Formula & Symmetry & System & Method & Remark & Result & expt. \\
\hline
Fe2PtPd & Cmmm & - & DFT-HSE06 & - & calculated VBM–CBM gap 0.00 eV & - \\
BaMg2AsBi & P3m1 & - & AM05 & - & calculated smallest valence-to-conduction band gap at the same k-point 0.528 eV & - \\
NiCo2Al3 & P4/mmm & - & PET-OMat-S (machine-learned potential) & - & atomic volume 11.8 Å³/atom & - \\
GaGeIO6 & P312 & constrained to the GaPbIO6 lattice & DFT (LDA) & - & calculated smallest valence-to-conduction band gap at the same k-point 1.877 eV & - \\
Ti3Ru2Ga & P4/mmm & - & DFT-r2SCAN & - & N(E) within ~0.2 eV of E_F 0.615 states/eV per atom & - \\
Ba2CaSnSeS3 & Pm & - & DFT-PBEsol & - & highest zone-center phonon frequency of the computed cell 221.0 cm⁻¹ & - \\
ZnCd2Ge3As6 & C2 & - & DFT-r2SCAN & - & heat of formation -0.12 eV/atom & - \\
Al2NP & Cm & under uniaxial strain of -3% in the [100] direction & DFT-r2SCAN & - & strain-induced change in total energy 9.931 meV/atom; tension-positive uniaxial stress -7.157 GPa & - \\
CuSe & C2/m & - & r²SCAN+rVV10 & - & atomic volume 17.5 Å³/atom & CuSe (P63/mmc): volume 19.31 Å³/atom (diffraction) \\
AlBN2 & Pmc21 & - & DFT (LDA) & - & calculated smallest valence-to-conduction band gap at the same k-point 4.662 eV & - \\
TaZr2W3C3 & P3m1 & - & DFT-PBEsol & - & lowest optical-branch frequency at the BZ center (negative for an imaginary mode) 38.90 cm⁻¹; phonon-limited basal-plane resistivity at room temperature 30.59 μΩ·cm; ρ_ph(300 K) along c 49.88 μΩ·cm; electron-phonon coupling strength λ 0.428; mean free path of electrons at room temperature 5.868 nm & - \\
zircon-type DyVO4 & - & - & SOGGA & - & atomic volume 13.1 Å³/atom & volume 13.42 Å³/atom (diffraction) \\
Mg2CdHgS2Se2 & Pmm2 & (010) in-plane biaxial strain of +3%, no out-of-plane cell relaxation & DFT (LDA) & - & calculated smallest valence-to-conduction band gap at the same k-point 0.973 eV & - \\
Ti2SiGe & Cmmm & - & r²SCAN-L & - & heat of formation -0.42 eV/atom & - \\
W2AuPd3 & Pmm2 & - & HSE03 & - & atomic volume 15.1 Å³/atom & - \\
Sn9C & R3m & - & DFT-HSE06 & - & heat of formation 0.42 eV/atom & - \\
Be2ZnCdTe4 & Pm & - & DFT-PBEsol & - & θ_D from the mean sound velocity 243.9 K & - \\
MgRuCuSi & F-43m & - & DFT-PBEsol & - & atomic volume 13.0 Å³/atom & - \\
MoPt2 & Fd-3m & - & DFT-PBEsol & - & orientation-averaged ρλ product 26.04 10⁻¹⁶ Ω m² & - \\
W2NiAl3 & R-3m & constrained to the Ta2NiAl3 lattice & DFT-HSE06 & without LO-TO splitting & highest Γ-point phonon frequency 554 cm⁻¹ & - \\
KRb2TlCl6 & R-3 & - & DFT-r2SCAN & - & low-frequency dielectric constant 6.9 & - \\
HfZr2Co3Zn3In3 & Imm2 & under biaxial strain of +1% in the (001) plane & DFT-PBEsol & - & strain-induced change in total energy 0.996 meV/atom; mean in-plane normal stress in the tension-positive convention 1.029 GPa & - \\
Ag2SiS3 & C2/c & - & DFT-HSE06 & - & atomic volume 21.9 Å³/atom & - \\
Cd2Zn3Se5 & Imm2 & - & DFT-PBEsol & - & atomic volume 24.5 Å³/atom & - \\
Li4RaSb2 & R-3m & - & r²SCAN+rVV10 & - & calculated smallest valence-to-conduction band gap at the same k-point 1.374 eV & - \\
Zr4N & Cmmm & - & HISS & - & atomic volume 19.5 Å³/atom & - \\
Rb2VMnF6 & Fm-3m & - & TPSSh & - & maximum atom-resolved spin moment 4.623 Bohr magnetons & - \\
SrCa3Zn2 & P4/mmm & - & PET-OMAD-S (machine-learned potential) & - & G_Hill 16.51 GPa; Young's modulus (Voigt–Reuss–Hill average) 40.20 GPa; elastic tensor component C11 49.77 GPa; elastic tensor component C12 9.95 GPa; elastic tensor component C13 14.22 GPa; elastic tensor component C33 37.98 GPa & - \\
Ge4SnSSe4 & R3m & under uniaxial strain of +1.5% in the [1-100] direction & DFT-r2SCAN & - & lowest optical-branch frequency at the BZ center (negative for an imaginary mode) 34.69 cm⁻¹ & - \\
InAlPSb & R3m & - & SevenNet-0 (machine-learned potential) & - & lowest optical-branch frequency at the BZ center (negative for an imaginary mode) 31.54 cm⁻¹ & - \\
H2Cl3 & Fdd2 & - & r²SCAN+D3(BJ) & - & calculated VBM–CBM gap 0.00 eV & - \\
Sc3AlAsS3 & Immm & - & DFT-r2SCAN & - & density ρ 3.755 g/cm³; mean NN distance 2.605 Å; cell parameter a 5.209 Å; length of lattice vector b 5.308 Å; lattice parameter c 10.65 Å; mean interatomic distance between scandium and its 6 nearest neighbouring atoms 2.647 Å & - \\